Computed values

crystal	space group	case	functional	volume [Å3/atom]	experimental value
chalcopyrite CdGeP2	I-42d	-1% (110) biaxial strain	r2SCAN	22.2	unstrained CdGeP2 (I-42d): volume = 22.15 Å³/atom (diffraction)
Zr2TiSSe5	Cm	-	HSE06+D3(BJ)	22.3	-
Cd7S4TeSe2	Cm	-	Stillinger-Weber (force field)	26.8	-
Ir2B3	P63/mmc	-	mBEEF	9.9	-